Computed values

1. BaAg2Ga3 (space group P6/mmm): DFT-r2SCAN ρ 7.254 g/cm3, average nearest-neighbor distance ⟨dNN⟩ 2.876 Å, a-axis length 5.768 Å, lattice parameter c 4.467 Å, mean distance d_avg of the 8 nearest atoms from the Ga site 2.835 Å
2. HfCo2Sn (space group P4/mmm): DFT-PBEsol ρ 11.56 g/cm3, average nearest-neighbor distance ⟨dNN⟩ 2.679 Å; vs measured: HfCo2Sn (AlCu2Mn type, Fm-3m): density 11.56 g/cm³ (X-ray density)
3. Ag5Ge (space group R32): DFT-PBEsol ρ 10.15 g/cm3, average nearest-neighbor distance ⟨dNN⟩ 2.865 Å, a-axis length 4.968 Å, lattice parameter c 14.05 Å, mean distance d_avg of the 12 nearest atoms from the Ag site 2.868 Å
4. MnCoHfSi2 (space group I-4m2): DFT-PBEsol ρ 8.660 g/cm3, average nearest-neighbor distance ⟨dNN⟩ 2.361 Å, a-axis length 3.803 Å, lattice parameter c 9.240 Å, mean distance d_avg of the 16 nearest atoms from the Hf site 2.962 Å
5. BiTiF6 (space group R-3): DFT-r2SCAN ρ 4.975 g/cm3, average nearest-neighbor distance ⟨dNN⟩ 2.013 Å, shortest bond length from Bi to its first coordination sphere 2.279 Å, maximum first-shell bond length around bismuth 2.279 Å
6. MgPb2ZnS4 (space group I-4), at 1 GPa: DFT-PBEsol ρ 5.790 g/cm3, average nearest-neighbor distance ⟨dNN⟩ 2.469 Å, shortest bond length from Pb to its first coordination sphere 2.843 Å, maximum first-shell bond length around lead 2.886 Å
7. Pu2O2Se (space group P-3m1): DFT-PBEsol ρ 11.42 g/cm3, average nearest-neighbor distance ⟨dNN⟩ 2.433 Å, a-axis length 3.851 Å, lattice parameter c 6.785 Å, mean distance d_avg of the 6 nearest atoms from the Se site 2.951 Å; vs measured: a = 3.96, c = 6.98 Å (La2O3 type)
8. Hf2MoSe4Te2 (space group P-6m2): r2SCAN+rVV10 ρ 7.254 g/cm3, average nearest-neighbor distance ⟨dNN⟩ 2.696 Å, a-axis length 3.620 Å, lattice parameter c 20.65 Å, mean distance d_avg of the 6 nearest atoms from the Hf site 2.676 Å
9. hexagonal MgB2: DFT-r2SCAN ρ 2.671 g/cm3, average nearest-neighbor distance ⟨dNN⟩ 2.010 Å, a-axis length 3.065 Å, lattice parameter c 3.510 Å, mean distance d_avg of the 12 nearest atoms from the Mg site 2.492 Å; vs measured: density 2.62 g/cm³ (AlB2 type, powder, directly measured), a = 3.085, c = 3.518 Å (hexagonal AlB2-type, single crystal, single-crystal X-ray diffraction)
10. Cu5Zn4Ga (space group P4/mmm): DFT-r2SCAN ρ 8.568 g/cm3, average nearest-neighbor distance ⟨dNN⟩ 2.534 Å, a-axis length 2.985 Å, lattice parameter c 14.11 Å, mean distance d_avg of the 14 nearest atoms from the Ga site 2.723 Å
11. TaCo4Ge6 (space group I-42m): DFT-r2SCAN ρ 8.913 g/cm3, average nearest-neighbor distance ⟨dNN⟩ 2.325 Å, a-axis length 6.116 Å, lattice parameter c 8.491 Å, mean distance d_avg of the 16 nearest atoms from the Ta site 3.017 Å
12. Zr2FeRh (space group P4/mmm): DFT-r2SCAN ρ 8.325 g/cm3, average nearest-neighbor distance ⟨dNN⟩ 2.790 Å, a-axis length 3.236 Å, lattice parameter c 6.498 Å, closest interatomic contact involving rhodium 2.840 Å
13. CuS (space group R3m): DFT-r2SCAN ρ 4.604 g/cm3, average nearest-neighbor distance ⟨dNN⟩ 2.234 Å, a-axis length 3.604 Å, lattice parameter c 27.58 Å, mean distance d_avg of the 4 nearest atoms from the S site 2.239 Å; vs measured: CuS (covellite, P63/mmc): density 4.68 g/cm³ (specific gravity)
14. Mg3Ga3Si2SbO14 (space group P321): DFT-HSE06 ρ 4.446 g/cm3, average nearest-neighbor distance ⟨dNN⟩ 1.782 Å, a-axis length 7.821 Å, lattice parameter c 4.823 Å, mean distance d_avg of the 8 nearest atoms from the Mg site 2.430 Å
15. HfSn2Te6 (space group C2/m): r2SCAN+D3(BJ) ρ 6.766 g/cm3, average nearest-neighbor distance ⟨dNN⟩ 2.900 Å, a-axis length 15.04 Å, lattice parameter b 4.002 Å, lattice parameter c 9.904 Å, lattice angle β of the conventional cell 103.5 degrees
16. Pt2Pd3Si4 (space group P3m1): DFT-r2SCAN ρ 9.389 g/cm3, average nearest-neighbor distance ⟨dNN⟩ 2.392 Å, a-axis length 3.621 Å, lattice parameter c 12.80 Å, average Pd-site bond length (first coordination sphere) 2.618 Å